DFT results

formula & space group & case & experiment & theory & remark & volume per atom [Å³/atom] \\
\hline
Cd$_2$Si$_2$PAs$_3$ & P1 & 58% unlike-species pairs, P1 ordering & - & DFT-PBEsol & - & 23 \\
Cd4Hg2SeSTe4 & C222 & +0.5% biaxial strain in the (001) plane & - & DFT-r2SCAN & - & 33 \\
PtZr$_3$Hf$_3$Sb$_2$ & P-62m & ε$_{biax}$ = +1% in the (0001) plane & - & DFT-r2SCAN & - & 22 \\
Co4Si & I4/m & spins parallel & - & BEEF-vdW & - & 11 \\
InAs & P63/mmc & - & InAs (F-43m): volume 27.79 Å³/atom (diffraction) & DFT-PBEsol & - & 23 \\
SnNbSSe$_3$ & Cm & - & - & rev-vdW-DF2 & - & 24 \\
PbTiScN & P-3m1 & - & - & DFT-PBEsol & - & 16 \\
Pd$_9$Fe$_7$ & I4/mmm & ε$_{biax}$ = +1% in the (110) plane & - & SevenNet-l3i5 (machine-learned potential) & not the ground state; doubtful: it relaxed to a cell whose proportions differ from the given one's by over 8% & 14 \\